DFT results

Formula, Symmetry, System, Method, Remark, Theoretical smallest direct gap [eV], experimental value
wurtzite aluminum nitride, -, "+2% biaxial strain in the (0001) plane, other dimensions held", GW (G0W0@LDA), -, 5.159, "unstrained AlN (adamantine, P63mc): band gap 6.2 eV (300 K)"
InGaP2, P3m1, "+3% uniaxial strain along [11-20], other dimensions held", HSE06@PBE, -, 1.211, "unstrained InGaP2 (alloy, F-43m): band gap 1.9 eV (295 K)"
BiGaS2Te, Imm2, -, mBJ, -, 1.749, -
Ba2AlTaO6, P4/mmm, -2% biaxial strain in the (001) plane, HSE06@PBE, -, 3.282, -
HfZr3Se8, P-43m, -, LAK, -, 0.959, -
InGaY2N4, P-42m, -1.5% biaxial strain in the (100) plane, PBE0@PBE, -, 2.223, -
BaSr2MgGe2O8, P-3m1, -3% biaxial strain in the (0001) plane, GLLB-SC, -, 6.901, -
tetragonal perovskite barium titanate, -, -, PBEsol+U, -, 2.426, "smallest direct gap 3.05 eV (tetragonal, single crystal, 298 K, from k^2 extrapolation, optical absorption edge)"
KBaTiNbO6, F-43m, -, WC, -, 1.601, -
CdPO3, R3, +2.4% uniaxial strain along [0001], DFT (PBE), -, 1.625, -
Pb3SSe2, Immm, -1.2% biaxial strain in the (001) plane, PW91, -, 0.409, -
wurtzite zinc oxide, P6_3mc, -, GW (G0W0@PBE), -, 1.735, band gap 3.37 eV (wurtzite)
3R-molybdenum disulfide, R3m, +1.5% shear strain between [0001] and [11-20], DFT-LDA, -, 1.832, -
monoclinic zirconia, P2_1/c, at 7.5 GPa, HSE06@PBE, -, 6.077, "ZrO2 (monoclinic, P21/c) at ambient pressure: smallest direct gap 5.3 eV (electron energy loss spectroscopy)"
InGaPAs, R3m, +1% biaxial strain in the (0001) plane, HSE06@PBE, doubtful: a single step from semilocal orbitals may not be sound here, 0.472, -
YSc2InN4, P2/m, -, HSE06 hybrid DFT, -, 1.873, -
ordered ZnS0.8Se0.2, I-4m2, -1.2% biaxial strain in the (001) plane, HSEsol, -, 2.931, -
PbCdO2, C2/m, -, HSE06@PBE, -, 2.254, -
ordered PbTe0.5S0.5, R-3m, +2% uniaxial strain along [11-20], DFT-LDA, -, 0.290, -
ScGe2SbTe5, P3m1, "+3% biaxial strain in the (0001) plane, other dimensions held", rev-vdW-DF2, -, 0.474, -
B1 lithium chloride, -, -, GW (G0W0@PBE), -, 8.943, band gap 9.4 eV
KMgAs, P4/nmm, -, GW (G0W0@LDA), -, 1.696, -
ordered Zr0.5Ti0.5O2, Pmma, -3% biaxial strain in the (001) plane, HSE06 hybrid DFT, -, 4.026, "unstrained Zr0.5Ti0.5O2 (alloy, Pbcn): band gap 3.65 eV (diffuse reflectance at room temperature)"
NaScF4, R-3m, -, rev-vdW-DF2, -, 6.199, -
ordered Ge0.5Si0.5C, P-4m2, -1.5% biaxial strain in the (001) plane, GW (G0W0@LDA), -, 2.761, -
tetragonal strontium hafnate, I4/mcm, at 2.5 GPa, HSE06@PBE, -, 5.997, "SrHfO3 (Pnma): band gap 6.1 eV (film, spectroscopic ellipsometry)"
ScYAl2O6, R32, at 6 GPa, DFT (PBE), -, 4.126, -
octalithium stannate (Li8SnO6), P6_3cm, -, HSE06@PBE, -, 4.065, -
ordered InP0.375As0.625, Pm, "+2% biaxial strain in the (001) plane, other dimensions held", HSE06 hybrid DFT, -, 0.460, -
CsKH6SnO6, R3, +2% biaxial strain in the (0001) plane, HSE06@PBE, -, 5.484, -
B4AlNAs4, R3m, on the lattice of B4AlNP4, HSE06 hybrid DFT, -, 2.202, -
WMoSe4, P-3m1, -, DFT (PBE), -, 1.250, "WMoSe4 (alloy, P63/mmc): smallest direct gap 1.56 eV (optical absorption at room temperature)"